rock-salt ScS in Fm3̄m, cubic, -1% biaxial strain in the (001) plane / MACE-MPA-0 (machine-learned potential) / strain energy: 3.313 meV atom⁻¹ / direction-averaged in-plane stress σip (positive for tension): -3.114 GPa
monoclinic Ge₄N₄OS in Cm, monoclinic, -3% biaxial strain in the (001) plane, other dimensions held / LDA / calculated smallest valence-to-conduction band gap at the same k-point: 2.952 eV
trigonal MnCuTe₂ in P3̄m1, trigonal / PBEsol / formation energy from the elements: -0.04 eV/atom
hexagonal GdYN₂ in P6̄m2, hexagonal / PBEsol / formation energy from the elements: -1.66 eV/atom
monoclinic Ga₃B₃N₅As in Cm, monoclinic / MACE-MPA-0 (machine-learned potential) / lowest zone-center optical phonon frequency (negative if imaginary): 79.97 cm-1
tetragonal YMoSi in P4/nmm, tetragonal / PBEsol (remark: without LO-TO splitting) / highest phonon wavenumber at q = 0 (without LO–TO splitting): 348 cm-1
monoclinic YScAlN₃ in Cm, monoclinic, +3% uniaxial strain along [010], other dimensions held / r2SCAN / hole effective mass (harmonic mean over directions): 0.438 m0 / strain energy: 11.75 meV atom⁻¹ / σ (uniaxial, tension positive): 10.75 GPa
hexagonal WMo₃Se₈ in P6̄m2, hexagonal / LDA / formation energy from the elements: -0.68 eV/atom
hcp Y in P6₃/mmc, hexagonal, at 3 GPa / PBEsol / electronic density of states near the Fermi level (within about 0.2 eV): 1.884 states/eV per atom
orthorhombic WMoN₂ in Pmm2, orthorhombic / SCAN / calculated bandgap: 0.00 eV
rhombohedral Mg₂AsCl in R3m, rhombohedral / PBE+D3(BJ) / lowest zone-center optical phonon frequency (negative if imaginary): 60.08 cm-1
rhombohedral PbCdS₂ in R3̄m, rhombohedral / PBEsol / Voigt–Reuss–Hill shear modulus: 27.63 GPa / Hill Young's modulus EH: 73.43 GPa / C11: 106.3 GPa / C12: 54.11 GPa / C13: 55.60 GPa
LaCrGe3 in P63/mmc, +3% uniaxial strain along [11-20] / vdW-DF-cx / net spin moment: 0.27 Bohr magnetons per atom [experiment: unstrained LaCrGe3 (hexagonal, P63/mmc): saturation moment per atom = 0.25 μB]
rhombohedral Hf₂ZrTiO₈ in R3m, rhombohedral, at 8 GPa / PBE / calculated smallest valence-to-conduction band gap at the same k-point: 2.085 eV
BaCaSn2O6 in P4/mmm / SevenNet-0 (machine-learned potential) / Voigt–Reuss–Hill shear modulus: 72.72 GPa / Hill Young's modulus EH: 185.5 GPa / C11: 251.4 GPa / C12: 85.62 GPa / C13: 76.85 GPa / C33: 257.4 GPa
orthorhombic GeSi₃O₈ in Immm, orthorhombic, -1.5% biaxial strain in the (010) plane / r2SCAN / me*: 0.47 m0